Calculations on rhombohedral Na$_{5}$Cl$_{4}$Br (R$\bar{3}$m) with PBEsol yield a harmonic average of the effective mass of holes over crystal directions of 1.171 m_0.
Calculations on NiTe2 (Pa-3) with LDA yield a Voigt–Reuss–Hill shear modulus of 41.19 GPa, a VRH-averaged elastic modulus E of 108.2 GPa, a stiffness matrix element C11 of 156.8 GPa, a stiffness matrix element C12 of 66.52 GPa, a stiffness matrix element C44 of 38.75 GPa and a ν$_{VRH}$ of 0.313.
With HSE06@PBE, we obtain for cubic LiCa$_{2}$ReO$_{6}$ (Fm$\bar{3}$m) a theoretical E$_{g}$ of 3.28 eV.
Calculations on cubic YPtSb (F$\bar{4}$3m) (ε$_{biax}$ = -1% in the (001) plane) with r²SCAN+SOC yield an E$_{strained}$ − E$_{unstrained}$ of 2.900 meV atom⁻¹ and a mean biaxial stress (tension positive) of -1.990 GPa.
Calculations on hexagonal HfRhSn (P$\bar{6}$2m) with SevenNet-0 (machine-learned potential) yield a volume per atom of 19.2 Å³ per atom.
With EAM (force field), we obtain for Pd (Fm-3m) a volume per atom of 14.7 Å³ per atom. In experiments on it, the volume is 14.75 Å³/atom (diffraction).
Calculations on HfTiMoN3 (P3m1) with PBEsol yield a volume per atom of 10.2 Å³ per atom.
With PET-OMAD-S (machine-learned potential), we obtain for tetragonal ZrO$_{2}$ (P4$_{2}$/nmc) a volume per atom of 11.1 Å³ per atom. In the lab, ZrO2 (P42/nmc) shows a volume of 11.16 Å³/atom (diffraction).
Calculations on cubic AgCuCoSn (F$\bar{4}$3m) with PBEsol yield a volume per atom of 14.7 Å³ per atom.
Calculations on monoclinic TaVMoO$_{8}$ (Cm) (uniaxial [001] strain of -2%) with r²SCAN+rVV10 yield a CBM effective mass of 1.17 m_0.
Calculations on tetragonal Zr$_{2}$PdNi (P4/mmm) with PBE yield a volume per atom of 17.8 Å³ per atom.
With r2SCAN, we obtain for rhombohedral GaIn$_{6}$P$_{7}$ (R3m) (-2.4% equibiaxial strain in (0001), other strain components zero) a harmonic average of the effective mass of holes over crystal directions of 0.212 m_0.
Calculations on monoclinic Ag$_{2}$In (Cm) (ε$_{biax}$ = -2.4% in the (001) plane) with PBE yield a density of states within about 0.2 eV of the Fermi energy of 0.283 states/eV per atom, an E$_{strained}$ − E$_{unstrained}$ of 7.232 meV atom⁻¹ and a mean biaxial stress (tension positive) of -2.476 GPa.
With PBEsol0, we obtain for rhombohedral Cd$_{3}$HgSeTe$_{3}$ (R3m) a theoretical E$_{g}$^dir of 1.330 eV.
With vdW-DF-cx, we obtain for rhombohedral Ga$_{4}$PbSi (R3m) a formation energy from the elements of 0.13 eV atom⁻¹.
Calculations on tetragonal MnNi$_{4}$B$_{2}$Ge (I4/mcm) with PBE yield a net spin moment of 0.34 μB per atom.